DFT results

PBE+D3(BJ) gives WMoS3Se (P3m1) a calculated smallest direct gap of 1.621 eV.
PBEsol predicts that Na2Cu2WO6 (C2/m) has a theoretical density of 5.568 g/cm³, a mean nearest-neighbor separation of 1.996 Å, a unit cell dimension a of 5.844 Å, a unit-cell parameter b of 8.491 Å, a cell parameter along the c axis of 6.029 Å and an interaxial angle β in the conventional cell of 115.4 °.
PBEsol gives NbWO5 (Amm2) (+1.2% biaxial strain in the (001) plane) a volume of 13.7 Å3/atom.
PBEsol predicts that Pd3Co3Si2Ge (Pm) has a unit cell dimension a of 5.963 Å, a unit-cell parameter b of 3.596 Å, a cell parameter along the c axis of 5.989 Å, a theoretical density of 9.046 g/cm³, a mean nearest-neighbor separation of 2.303 Å and an interaxial angle β in the conventional cell of 116.7 °.
SCAN predicts that SnReS3Se (P3m1) (+1.2% uniaxial strain along [0001]) has a density of electronic states g(E) within roughly 0.2 eV on either side of the Fermi level of 0.416 states/eV per atom.
PBE gives Ni3Cu3Sn2 (R-3m) a volume of 13.7 Å3/atom.
PBEsol predicts that YScGaN3 (P3m1) has a single-crystal elastic constant C13 of 100.2 GPa, a single-crystal elastic constant C33 of 378.7 GPa, a single-crystal elastic constant C44 of 80.53 GPa, an isotropic Poisson ratio (VRH) of 0.311, a longitudinal sound velocity v_l (polycrystalline) of 7.245 km/s and a v_t (polycrystal) of 3.793 km/s.
PBEsol predicts that NiAg2Cu4 (I4mm) (-3% biaxial strain in the (001) plane) has a density of electronic states g(E) within roughly 0.2 eV on either side of the Fermi level of 0.391 states/eV per atom and an elastic strain energy of 3.631 meV per atom.
PET-OMat-S (machine-learned potential) predicts that NaBiTiSnO6 (R3) (-3% uniaxial strain along [11-20]) has a volume of 12.6 Å3/atom.
PBE predicts that YInAlN3 (P21) has a m_e* of 0.37 m0.
Experiment gives unstrained BaMn2As2 (tetragonal ThCr2Si2-type, I4/mmm) an ordered moment of 3.88 μB (for Mn, 10 K, neutron powder diffraction). LDA predicts that BaMn2As2 (I4/mmm) (-1% biaxial strain in the (001) plane) has a maximum local spin moment of 2.802 μB.
LDA gives LiTlF4 (R-3m) a hole effective mass (harmonic mean over directions) of 4.270 m0.
LDA predicts that CaZrPd4Bi2 (R-3m) has a calculated electronic band gap of 0.00 eV.
SevenNet-0 (machine-learned potential) gives Sr2PbRuO6 (P4/mmm) a K_0 of 117 GPa.
rev-vdW-DF2 gives WTiS2Se2 (P3m1) a density of electronic states g(E) within roughly 0.2 eV on either side of the Fermi level of 0.274 states/eV per atom, a VRH shear modulus G of 28.13 GPa, an aggregate Young's modulus Y (VRH) of 70.81 GPa, a single-crystal elastic constant C11 of 166.8 GPa, a single-crystal elastic constant C12 of 51.26 GPa and a single-crystal elastic constant C13 of 10.93 GPa.
r2SCAN predicts that a 2D sheet of SnSSe (+1.2% uniaxial strain along a shortest lattice vector) has a hole effective mass (harmonic mean over directions) of 0.425 m0, an elastic strain energy of 1.165 meV per atom and a uniaxial stress (tension positive) of 0.780 N/m.